Calculated properties

Within r²SCAN+U, the (100) surface of BaFe2(P2O7)F2 in Pmmn (ending in half a plane of Fe over 2 O, from the bulk band edges) is found to have an EA of 1.83 eV.
The (100) surface of AlN in Fm-3m (ending in AlN over AlN, from the bulk band edges) was studied in hybrid DFT (HSE06), where its EA equals -0.83 eV. As measured, AlN (P63mc) has an electron affinity of 1.9 eV.
The (100) surface of BaV3O8 in P21/m (ending in 2 O over O, from the bulk band edges) was studied in r²SCAN+U, where its EA equals 5.49 eV.
The (100) surface of Ba5P4 in Pnma (ending in 2 Ba over 2 Ba and P, from the bulk band edges) was studied in r²SCAN+rVV10, where its EA equals 1.05 eV.
Within DFT (r2SCAN), W3TeO12(100) surface in No. 1 (terminated by 2 O over O and 2 W, from the bulk band edges) is found to have an EA of 6.83 eV.
α-AgSbS2(102) surface in No. 15 (terminated by S over S and Ag2Sb2, from the bulk band edges) was studied in hybrid DFT (HSE06), where its EA equals 3.93 eV.
Within DFT (r2SCAN), LaSc3B4O12(001) surface in No. 15 (terminated by O over O and B, from the bulk band edges) is found to have an EA of 2.09 eV.
HgP2(0001) surface in No. 194 (terminated by P over P, from the bulk band edges) was studied in hybrid DFT (HSE06), where its EA equals 4.49 eV.
The (100) surface of ScCrF6 in Fm-3m (ending in F over ScCrF4, from the bulk band edges) was studied in r²SCAN+U, where its EA equals 5.15 eV.
The (10-12) surface of Pb5(PO4)3Cl in P63/m (ending in O (out of Pb2O) over O (out of Pb2O2), O, half a plane of Pb2P2O2, Pb2O (out of Pb2O2), 2 Pb (out of Pb2O) and O, from the bulk band edges) was studied in hybrid DFT (HSE06), where its EA equals 2.49 eV.
tetragonal Ruddlesden-Popper Hf2Sr3O7(001) surface in No. 139 (terminated by O over Sr, from the bulk band edges) was studied in DFT (r2SCAN), where its EA equals 0.34 eV.
Within hybrid DFT (HSE06), the (0001) surface of beta-InSe in P63/mmc (ending in Se over In, from the bulk band edges) is found to have an EA of 4.54 eV. In experiments on InSe (layered, R3m), the electron affinity is 4.45 eV (few layers).
The (11-20) surface of K6CoSe4 in P63mc (ending in K over KSe, from the bulk band edges) was studied in hybrid DFT (HSE06), where its EA equals 0.64 eV.
Within DFT (r2SCAN), ordered Hf0.5Zr0.5O2(001) surface in No. 115 (terminated by O over Hf, from the bulk band edges) is found to have an EA of 3.48 eV.
Within hybrid DFT (HSE06), the (0001) surface of WMo2Se6 in P-6m2 (ending in Se over Mo, Se and Se, from the bulk band edges) is found to have an EA of 3.85 eV.
NbOI2(401) surface in No. 5 (terminated by I over I, NbO, I and NbO, from the bulk band edges) was studied in hybrid DFT (HSE06), where its EA equals 4.46 eV.